DFT results

According to DFT-PBEsol, Ni3Sb2PCl [C2] (-3% uniaxial strain along [001]) has a lattice parameter along the a axis of 10.89 Å, a unit-cell parameter b of 7.824 Å, a lattice constant c of 7.458 Å, a theoretical density of 7.033 g/cm^3, an average nearest-neighbor distance of 2.297 Å and a minimum first-shell distance around Ni of 2.135 Å. According to DFT (LDA), tetragonal Al2AsP [P-4m2] (+3% uniaxial strain along [001]) has a lattice parameter along the a axis of 3.875 Å, a lattice constant c of 5.696 Å, a theoretical density of 3.103 g/cm^3, an average nearest-neighbor distance of 2.391 Å, a minimum first-shell distance around P of 2.377 Å and a longest P–X distance (X = first-shell neighbor) of 2.377 Å. According to DFT-PBE, monoclinic Hg5Se2Te3 [C2] has a lattice parameter along the a axis of 14.53 Å, a unit-cell parameter b of 6.513 Å, a lattice constant c of 10.27 Å, a theoretical density of 7.455 g/cm^3, an average nearest-neighbor distance of 2.769 Å and a β (conventional cell) of 135.0 deg. At the DFT-PBEsol level, monoclinic Ge3SiO8 [C2/m] shows a lattice parameter along the a axis of 8.715 Å, a unit-cell parameter b of 5.676 Å, a lattice constant c of 4.374 Å, a theoretical density of 5.740 g/cm^3, an average nearest-neighbor distance of 1.827 Å and a β (conventional cell) of 90.20 deg. As measured, InSe (phase not stated) has a density of 5.55 g/cm³. At the PBE+D3(BJ) level, monoclinic InSe shows a lattice parameter along the a axis of 11.85 Å, a unit-cell parameter b of 4.127 Å, a lattice constant c of 4.504 Å, a theoretical density of 6.252 g/cm^3, an average nearest-neighbor distance of 2.683 Å and a β (conventional cell) of 110.8 deg. Experiment gives SiO2 (P41212) a = 4.979, c = 6.95 Å (301 K, diffraction) and a density of 2.26 g/cm³ (cristobalite, X-ray density, phase in fly ash sintered at 1200 C, X-ray diffraction). According to DFT-PBEsol, alpha-cristobalite SiO2 [P4_12_12] has a lattice parameter along the a axis of 5.046 Å, a lattice constant c of 7.036 Å, a theoretical density of 2.227 g/cm^3, an average nearest-neighbor distance of 1.620 Å, a minimum first-shell distance around O of 1.620 Å and a longest O–X distance (X = first-shell neighbor) of 1.620 Å. At the DFT-PBE level, monoclinic SnGe2Si3N8 [Pm] (+1% uniaxial strain along [010]) shows a lattice parameter along the a axis of 7.844 Å, a unit-cell parameter b of 3.098 Å, a lattice constant c of 7.986 Å, a theoretical density of 4.461 g/cm^3, an average nearest-neighbor distance of 1.794 Å and a minimum first-shell distance around Sn of 1.978 Å. According to DFT-r2SCAN, ZrTiN2 [C2/m] (-4.5% uniaxial strain along [001]) has a lattice parameter along the a axis of 13.72 Å, a unit-cell parameter b of 3.188 Å, a lattice constant c of 5.974 Å, a theoretical density of 6.532 g/cm^3, an average nearest-neighbor distance of 2.156 Å and a minimum first-shell distance around Ti of 2.116 Å.